DFT results

Ca2Zn3S4Se (I-4m2) by GGA-PBEsol (remark: without LO-TO splitting) => highest phonon wavenumber at q = 0 (without LO–TO splitting) 350 cm^-1
Ca4TeSeF4 (Cmmm), +3% biaxial strain in the (001) plane by HSE06 => lowest q = 0 optical phonon frequency ν_opt (minus sign if imaginary) 40.78 cm^-1
Y3Ru2Pt (P4/mmm) by GGA-PBEsol => V/N 19.4 Å³/atom
Be2CdS2Se (Cmc21) by PET-OMat-S (machine-learned potential) => incompressibility 72 GPa
RbLiTeI6 (P312) by r²SCAN => V/N 46.1 Å³/atom
Y5Te (P4/mmm) by PET-OMat-S (machine-learned potential) (remark: without LO-TO splitting) => highest phonon wavenumber at q = 0 (without LO–TO splitting) 150 cm^-1
cubic double perovskite Sr2AlNbO6 by r²SCAN+D3(BJ)-ATM => static dielectric constant 24.8; vs experimental value: static permittivity = 25 (ceramic, microwave frequency)
SnMoS4 (Cm), +4.5% biaxial strain in the (100) plane, other dimensions held by HSE06 => calculated band gap 0.00 eV
L12 Pt3Ni, +4.5% shear strain between [110] and [001] by GGA-PBEsol (remark: doubtful) => total energy per atom referenced to zero strain 10.61 meV/atom
Pb2SeBr2 (R-3m) by LDA => E_form -0.90 eV/atom
AlNiCu2 (Pmm2) by GGA-PBEsol => incompressibility 167 GPa
Ga4SiGe3O14 (R-3m) by SCAN+rVV10 => calculated lowest direct band-gap energy E_dir 1.636 eV
LaNiBi (F-43m), +1.2% shear strain between [001] and [110] by HSE06 => calculated lowest direct band-gap energy E_dir 1.351 eV, total energy per atom referenced to zero strain 0.341 meV/atom, shear stress σs 0.367 GPa
BeHg4Te5 (I-4) by r²SCAN => calculated band gap 0.24 eV
BiTlF6 (R-3), +1.2% biaxial strain in the (10-10) plane by GGA-PBEsol => V/N 19.8 Å³/atom
KYPo2 (P63/mmc) by vdW-DF-C09 => V/N 36.7 Å³/atom
MgRh5 (R32) by HSE12s => stiffness matrix element C33 398.7 GPa, stiffness matrix element C44 51.88 GPa, Voigt-Reuss-Hill Poisson ratio ν_VRH 0.342, polycrystalline longitudinal sound velocity 5.577 km s⁻¹, transverse sound velocity vt of the polycrystalline aggregate 2.733 km s⁻¹, elastic Debye temperature θD 381.8 K
ordered PtBr2.5Cl0.5I (Cm) by r²SCAN+D3(BJ) => electron band mass 0.51 m₀
GeSb2Se4 (R-3m), -0.75% uniaxial strain along [0001] by LDA (remark: without LO-TO splitting) => highest phonon wavenumber at q = 0 (without LO–TO splitting) 210 cm^-1
RbLiMgSe2 (I-4m2) by AFQMC => cohesive energy of the solid 3.356 eV/atom
TiRuAl2 (F-43m), at 4 GPa by LDA => calculated band gap 0.47 eV
Ge6SSe4Te (P3m1) by HSE06 => electron band mass 0.24 m₀
In2GaAl3Sb6 (P31m) by GGA-PBEsol => E_form -0.09 eV/atom
ordered Sc0.5In0.5N (Pmmn) by GGA-PBEsol => electron band mass 0.83 m₀
LaZr3 (Pmm2) by GGA-PBEsol => mean density of states in a window of roughly ±0.2 eV centred on EF 1.276 states/eV per atom, Fermi-surface average of vF 2.849 10⁵ m/s, Hill shear modulus 24.10 GPa, aggregate Young's modulus Y (VRH) 63.99 GPa, isotropically averaged Drude plasma energy 3.929 eV, direction-averaged ρλ 11.83 10⁻¹⁶ Ω m²
ordered Hf0.5Ti0.5RuO4 (Cmmm) by GGA-PBEsol => V/N 10.9 Å³/atom
Ga6P3Sb2As (Cm) by LDA (remark: doubtful: the gap is so narrow that the bands may be inverted) => electron band mass 0.21 m₀
CaRu2GeAs (I4mm), +0.5% biaxial strain in the (100) plane by r²SCAN+SOC => mean density of states in a window of roughly ±0.2 eV centred on EF 0.518 states/eV per atom, total energy per atom referenced to zero strain 0.557 meV/atom, half-trace of the in-plane stress tensor (compression negative) 0.981 GPa
WO3 (Pbcm), -1.5% uniaxial strain along [100] by HSE06 => V/N 13.8 Å³/atom; vs experimental value: unstrained WO3 (P21/c): volume = 13.24 Å³/atom (diffraction)
rock-salt PbSe (Fm-3m), +6.75% shear strain between [110] and [001] by GAM (remark: doubtful: the gap is so narrow that the bands may be crossed or inverted) => calculated lowest direct band-gap energy E_dir 0.423 eV; vs experimental value: unstrained PbSe (rocksalt, Fm-3m): smallest direct gap = 0.29 eV (300 K)
Cr4Te3Se5 (R3) by GGA-PBEsol => net magnetization 0.74 Bohr magnetons per atom
HfNb3S6 (R-3) by r²SCAN => E_form -1.33 eV/atom